Simulation summary

DFT (PBE) predicts that a neutral vacant oxygen site (VO) (site 1 of 3) in α-bismuth triborate (30-atom supercell, elemental reference states) has a formation energy of 5.87 eV.
PBE+D3(BJ) predicts that ordered Al0.75In0.25Te0.25Se0.375S0.375 in P3m1 has a mean electron effective mass of 0.93 m_e.
As measured, bulk MgGeO3 (Pbca) has an optical gap of 5.68 eV (polycrystal, 295 K, diffuse reflectance). PBE0@PBE predicts that the (001) surface plane of clinoenstatite-type magnesium metagermanate (thickness t = 10.2 Å) has a calculated band gap of 5.18 eV.
DFT-LDA gives N substituting for S in 2H-SnS2 in P-3m1 (under +1.6% of biaxial strain in the (0001) plane, 1 in 18) a net spin moment of the cell of 0.919 μB and a largest spin moment on one atom of 0.450 μB.
r2SCAN meta-GGA gives AlZr in P-6m2 a density of states within about 0.2 eV of the Fermi level of 1.082 states/eV per atom and a mean Fermi velocity of 3.643 10⁵ m/s.
r²SCAN+D3(BJ) gives a sheet of HfSeTe in P3m1 (1L) an electron affinity of 4.70 eV.
HSE06 hybrid DFT predicts that ordered Hf0.5Ti0.5Br3Cl in P2 (remark: doubtful: it includes the strain energy of another functional's geometry) has an energy of mixing from HfTiCl8 and HfTiBr8 in the P2 structure of 3.158 meV/atom.
DFT (PBE) gives Co2CrSi in Fm-3m a density of states within about 0.2 eV of the Fermi level of 0.547 states/eV per atom, a mean Fermi velocity of 1.982 10⁵ m/s, a spin polarisation near the Fermi level of 99.80 % and a largest spin moment on one atom of 1.935 μB.
DFT (PBE) predicts that a silicon-for-gallium substitution (SiGa) (site 2 of 2) in cadmium gallium selenide in C2 (25% Si doping, +1.5% biaxial strain in the (110) plane) has a lattice constant a of 8.262 Å, a lattice constant b of 11.14 Å, a lattice constant c of 5.910 Å, a mean distance from the doped site to its 4 nearest neighbours of 2.387 Å and a change in volume per atom of 0.421 %.
r²SCAN+rVV10 predicts that a sheet of ZrSnS4 in P2/m (1 layer) has an ionization energy of 6.93 eV.
r2SCAN meta-GGA predicts that YScTaNbO8 in P2 has a calculated band gap of 4.18 eV.
DFT (PBEsol) gives AuCuSnBi in P3m1 a volume of 21.7 Å³/atom.
DFT-LDA predicts that the (110) surface plane of RuIrGeSi in P4mm (thickness t = 10.3 Å) (remark: doubtful: it includes the strain energy of another functional's geometry) has a surface energy of 1.53 J/m2.
DFT (PBEsol) predicts that ZrTiB4 in Immm (remark: doubtful: it includes the strain energy of another functional's geometry) has an energy of mixing from TiB2 and ZrB2 in the P6/mmm structure of 47.55 meV/atom.
rSCAN predicts that the (010) surface plane of ordered Al0.5Ga0.5As in Cm (thickness t = 7.9 Å) has an electron affinity of 3.80 eV.
DFT (PBE) gives the (001) surface of FeSb2 in Pnnm (6.2 Å film) (remark: doubtful) a work function of 3.99 eV.
DFT (PBE) gives HfTa2W3C6 in Pm a density of states within about 0.4 eV of the Fermi level of 0.361 states/eV per atom.
PBE+D3(BJ) gives NbMoS4 in P-6m2 (+3% biaxial strain in the (0001) plane) a lattice constant a of 3.323 Å and a lattice constant c of 11.89 Å.
r²SCAN+D3(BJ) gives a (0001) film of potassium (about 8 Å thick, with rubidium in place of the outermost potassium) a calculated band gap of 0.00 eV.
DFT-LDA predicts that TaNb2V3N6 in P31m has a formation energy of -1.34 eV/atom.
DFT-LDA gives Al substituting for Si in CrSiTe3 in R-3 (1 in 6) (remark: doubtful: the moment doesn't fit the electron count, so bands are partly filled on this k-mesh) a net spin moment of the cell of 18.12 μB and a largest spin moment on one atom of 3.478 μB.
DFT-LDA predicts that MoB in I41/amd has a density of states within about 0.4 eV of the Fermi level of 0.337 states/eV per atom.
r2SCAN meta-GGA gives the (10-10) surface plane of NiAs-type IrSn (thickness t = 6.9 Å) (remark: doubtful: it includes the strain energy of another functional's geometry) a surface energy of 1.29 J/m2.
PET-OMAD-S (machine-learned potential) gives the (11-20) surface of YTeF in R-3m (4.1 Å film) a surface energy of 0.38 J/m2.